Lattice constant c, by material and method

BaCu (P63/mmc): lab: 16.25 Å | calculated: DFT (r2SCAN) 16.56 Å; DFT (PBE) 16.7 Å
CsAuI2Cl (I4/mmm): lab: 11.164 Å (tetragonal distorted perovskite, powder X-ray diffraction) | calculated: DFT (PBEsol) 11.17 Å
HgF (I4/mmm): lab: 10.9 Å (calomel type (D3_1)); 10.884 Å | calculated: DFT (PBE) 10.89 Å; DFT (PBEsol) 10.88 Å; DFT (r2SCAN) 10.97 Å; DFT (LDA) 10.89 Å; PBE0 10.88 Å
CuInP2Se6 (P-31c): lab: 13.34 Å (trigonal); 13.358 Å (diffraction); 13.35 Å (powder, X-ray diffraction) | calculated: PBE+D3(BJ) 12.97 Å
NiAs-type VS (P63/mmc): lab: 5.81 Å (NiAs type (B8)) | calculated: DFT (PBE) 6.12 Å; DFT (PBEsol) 6.066 Å; DFT (r2SCAN) 6.064 Å
Hf6NiSb2 (P-62m): lab: 3.621 Å (single crystal, single-crystal X-ray diffraction); 3.641 Å (polycrystal, powder XRD) | calculated: DFT (r2SCAN) 3.621 Å; DFT (PBEsol) 3.573 Å
GdRu2 (P63/mmc): lab: 8.904 Å (MgZn2 type) | calculated: B3LYP 9.155 Å; hybrid DFT (HSE06) 9.031 Å; DFT (PBE) 8.984 Å; PBE0 9.039 Å; DFT (r2SCAN) 8.964 Å
ScRuGe (P-62m): lab: 3.465 Å (Guinier powder X-ray diffraction) | calculated: DFT (LDA) 3.403 Å; DFT (r2SCAN) 3.462 Å
K2NiF4-type Sr2TiO4: lab: 12.593 Å (tetragonal layered perovskite, powder, from SrCO3 + TiO2, annealed 1100 C, X-ray diffraction); 12.597 Å (K2NiF4 type); 12.7 Å (Ruddlesden-Popper); 12.6 Å (K2MgF4 type) | calculated: hybrid DFT (HSE06) 12.55 Å; DFT (PBE) 12.66 Å; DFT (r2SCAN) 12.59 Å; DFT (PBEsol) 12.52 Å; PBE0 12.54 Å
NpPd2Ge2 (I4/mmm): lab: 10.11 Å (ThCr2Si2 type, X-ray powder diffraction) | calculated: DFT (PBEsol) 10.47 Å
HfSSe (P-3m1): lab: 6.061 Å (CdI2 type); 6.006 Å (CdI2 type) | calculated: r2SCAN+D3(BJ) 12.07 Å; rev-vdW-DF2 12 Å; r2SCAN+rVV10 12.1 Å; PBE+D3(BJ) 11.85 Å
CdI2-type TiCl2 (P-3m1): lab: 5.875 Å | calculated: hybrid DFT (HSE06) 6.765 Å; DFT (LDA) 6.192 Å; PBE0 6.742 Å; DFT (PBEsol) 6.795 Å; DFT (PBE) 7.099 Å